We ran r2SCAN on MgSc2Ir (P4/mmm) (remark: doubtful) and found that its average vF is 4.309 10⁵ m/s.
We ran vdW-DF-cx on Ba1 Sr2 Zn1 (P4mm, No. 99) (remark: doubtful) and found that its average vF is 3.437 10⁵ m/s.
We ran LDA on In1 Sn1 (I4_1/amd, No. 141) and found that its average vF is 11.81 10⁵ m/s.
We ran MS-PBEl on Sc2PdAu (P4/mmm) and found that its average vF is 6.146 10⁵ m/s.
We ran OFR2 on Au1 Ca2 Pt1 (P4/mmm, No. 123) and found that its average vF is 6.790 10⁵ m/s.
We ran PBEsol on Te1 Ti3 (Pm-3m, No. 221) (remark: doubtful) and found that its average vF is 2.604 10⁵ m/s.
When Cr1 Mn1 Ti1 V1 (P4mm, No. 99) is calculated with vdW-DF2, the average vF is 4.031 10⁵ m/s.
We ran r2SCAN on HoIn3 (Pm-3m) and found that its average vF is 2.578 10⁵ m/s, its spin polarization near the Fermi level is -67.09 % and its largest local spin magnetic moment μ_spin is 3.907 μ_B. As measured, it has an ordered moment of 9 μB (for Ho, ground-state magnetic structure).
We ran r2SCAN on Al1 Au1 Sr2 (R3m, No. 160) (remark: doubtful) and found that its average vF is 3.666 10⁵ m/s.
When Al1 In1 N1 Sb1 (P3m1, No. 156) is calculated with r2SCAN (remark: doubtful), the average vF is 4.503 10⁵ m/s.
When hcp hafnium (P6_3/mmc, No. 194) is calculated with r2SCAN (remark: doubtful), the average vF is 4.286 10⁵ m/s.
When Co1 Nb2 Rh1 (P4/mmm, No. 123) is calculated with r2SCAN-L (remark: doubtful), the average vF is 3.811 10⁵ m/s.
We ran r2SCAN on CsSmS2 (R-3m) and found that its average vF is 0.561 10⁵ m/s, its spin polarization near the Fermi level is 100 % and its largest local spin magnetic moment μ_spin is 5.163 μ_B.
We ran WC on Mn2 Si1 W1 (Fm-3m, No. 225) and found that its average vF is 2.225 10⁵ m/s.
When Ag1 Ba2 (P-3m1, No. 164) is calculated with r2SCAN (remark: doubtful), the average vF is 3.346 10⁵ m/s.
When Cd1 Li2 Sb1 (Fm-3m, No. 225) is calculated with PBEsol (remark: doubtful), the average vF is 9.817 10⁵ m/s.
We ran LDA on Ag1 Au1 In1 (I4mm, No. 107) (remark: doubtful) and found that its average vF is 11.38 10⁵ m/s.
We ran SCAN+rVV10 on Ag1 Pt1 Y2 (P4/mmm, No. 123) and found that its average vF is 6.624 10⁵ m/s.
We ran MS-B86bl on C1 Nb1 Ta1 (P3m1, No. 156) (remark: doubtful) and found that its average vF is 3.515 10⁵ m/s.
When AuCu3-type TbTl3 is calculated with LDA+U (remark: not the ground state), the average vF is 1.916 10⁵ m/s.
When As1 Pd2 Te1 (P-6m2, No. 187) is calculated with HSEsol (remark: doubtful), the average vF is 6.908 10⁵ m/s.
When Au1 Mg1 Sr2 (P4/mmm, No. 123) is calculated with TASK (remark: doubtful), the average vF is 4.781 10⁵ m/s.
We ran HSE06 on LaYNiCu (Amm2) (remark: doubtful) and found that its average vF is 3.850 10⁵ m/s.
When Ag1 Pd3 (Pm-3m, No. 221) is calculated with rVV10 (remark: doubtful), the average vF is 3.041 10⁵ m/s.
We ran HSE06 on ordered PdIn0.5Al0.5 (P4/mmm, No. 123) (remark: doubtful) and found that its average vF is 10.79 10⁵ m/s.
When Co1 Mo1 Ti1 V1 (F-43m, No. 216) is calculated with TM (remark: doubtful), the average vF is 2.314 10⁵ m/s.
We ran LDA on Co3 Ni1 (Pm-3m, No. 221) (remark: doubtful) and found that its average vF is 2.813 10⁵ m/s.
We ran r2SCAN on Ca1 Ga1 Rh1 Sr1 (R3m, No. 160) (remark: doubtful) and found that its average vF is 4.135 10⁵ m/s.
When Mo1 Ni1 Ti2 (P4/mmm, No. 123) is calculated with LDA (remark: doubtful), the average vF is 2.788 10⁵ m/s.
When Mn1 Rh1 Zr2 (P4/mmm, No. 123) is calculated with PBEsol, the average vF is 3.294 10⁵ m/s, the Hill shear modulus is 63.71 GPa, the E_VRH is 170.8 GPa, the second-order elastic constant C11 is 303.6 GPa, the second-order elastic constant C12 is 109.2 GPa and the second-order elastic constant C13 is 118.8 GPa.
We ran r2SCAN+rVV10 on Au1 Mg2 Sn1 (P4/mmm, No. 123) and found that its average vF is 11.27 10⁵ m/s.
When ZrAu2Al (Fm-3m) is calculated with r2SCAN, the average vF is 7.578 10⁵ m/s.